Computed values

crystal; space group; system; functional; theoretical smallest direct gap [eV]; measured
trigonal ordered In0.5Al0.5N; No. 156; (11-20) facet, slab thickness = 5.0 Å; PBEsol; 0.727; In0.5Al0.5N (alloy, wurtzite, P63mc): optical gap 2.56 eV (film, sputtered on sapphire, degenerate n-type 10^20-10^21 cm-3, Burstein-Moss shifted)
orthorhombic Mg2ZnO3; No. 71; (001) facet, slab thickness = 13.6 Å; r2SCAN; 1.978; -
rhombohedral ordered AlP0.6As0.4; No. 160; (11-20) facet, slab thickness = 3.9 Å; HSE06; 2.945; -
TiO2-II; Pbcn; (001) surface, 9.8 Å film; HSE06; 4.037; bulk TiO2 (anatase, I41/amd): smallest direct gap 3.5 eV
CuPt-ordered InGaAs2; R3m; -; HSEsol; 0.381; Ga0.5In0.5As (alloy, F-43m): band gap 0.72 eV (polycrystal, 300 K, direct, n = 5e16 to 2.5e18 cm-3, photoconductivity)
rhombohedral SbBr3; No. 148; 2D form, 3L; PBE0@PBE; 4.202; -
zinc-blende SnC; -; -; PBEsol; 0.900; -
BiSbTe3; R3m; sheet, 1 layer; PBE0@PBE; 1.942; -
rhombohedral LiNbS3; No. 148; (11-20) facet, slab thickness = 12.3 Å; PBEsol; 1.035; -
monoclinic TiS3; No. 11; 2D form, layer number N = 1; HSE06; 1.125; bulk TiS3 (P21/m): optical gap 1.0 eV (rounded literature value)
3R-MoSSe; No. 160; 2D form, 2L; HSE06; 1.683; -
monoclinic ordered GaTe0.5Se0.5; No. 8; 2D form, layer number N = 1; PBE0@PBE; 2.929; GaTe0.5Se0.5 (alloy, monoclinic, C2/m): band gap 1.8 eV (nanostructure, photoluminescence)
trigonal ZrSSe; No. 156; 2D form, 4L; HSE06; 1.821; -
tetragonal ordered Sc0.5Al0.5N; No. 123; (110) facet, slab thickness = 8.7 Å; LDA; 1.269; -
monoclinic ordered In0.5Ga0.5Se; No. 6; 2D form, 2L; PBE+D3(BJ); 1.257; -
ferroelectric LiNbO3; -; (11-20) facet, slab thickness = 10.3 Å; PBE0@PBE; 5.754; bulk LiNbO3 (R3c): smallest direct gap 3.8 eV (single crystal, optical absorption)